formula & symmetry & system & theory & remark & result & experiment \\
\hline
AgVW2O8 & C2/c & - & PBE+U & - & atomic volume 12.4 Å³/atom & - \\
cubic Br$_6$Cs$_2$Se & No. 225 & +2.4% axial strain in the [111] direction & HSE06@PBE & - & theoretical min. direct gap 3.118 eV & - \\
Ta2O5 & I4/mmm & - & r2SCAN & - & formation energy from the elements -2.94 eV atom⁻¹ & Ta2O5 (phase not stated): formation enthalpy = -3.0308 eV/atom (298 K) \\
trigonal Al$_2$Ga$_3$InP$_6$ & No. 156 & - & GW (G₀W₀@PBE) & - & theoretical min. direct gap 2.065 eV & - \\
InGa2AlO6 & R3 & - & PBEsol & doubtful & directionally averaged hole effective mass (harmonic mean) 1.667 m_0 & - \\
AgInW2O8 & P2/c & -1.6% biaxial strain in the (001) plane & PBE0@PBE & - & theoretical bandgap energy 4.52 eV & AgInW2O8 (P2/c): band gap = 3.12 eV (nanostructure, UV-vis diffuse reflectance) \\
cubic CHf$_4$N$_3$ & No. 221 & +0.5% (001) biaxial strain & PBEsol & - & electronic DOS in a window of about ±0.2 eV centered on the Fermi energy 0.271 states/eV per atom; strain energy 1.054 meV/atom; average in-plane stress (tensile positive) 3.305 GPa & - \\
monoclinic CdO$_6$Si$_2$Sn & No. 15 & +2.4% biaxial (001) strain at constant perpendicular cell length & SevenNet-l3i5 (machine-learned potential) & - & strain energy 8.319 meV/atom; average in-plane stress (tensile positive) 3.848 GPa & - \\
CdI2-type HfSe$_2$ & - & - & PBEsol0 & - & theoretical min. direct gap 2.791 eV & smallest direct gap = 2.02 eV (1T, reflectivity) \\
MgZnO2 & R-3m & +1.6% biaxial strain in the (0001) plane & MACE-MPA-0 (machine-learned potential) & without LO-TO splitting & top zone-centre optical mode 498 cm^-1 & - \\
AgNi3In2 & P-6m2 & - & r2SCAN & - & theoretical bandgap energy 0.00 eV & - \\
zinc-blende AlAs & - & -1.6% (110) biaxial strain & GLLB-SC & doubtful: the result may have an error that comes from the set-up or the analysis & m$_e$* 0.33 m_0 & unstrained AlAs (zincblende, F-43m): electron mass = 0.35 m_e (X minimum) \\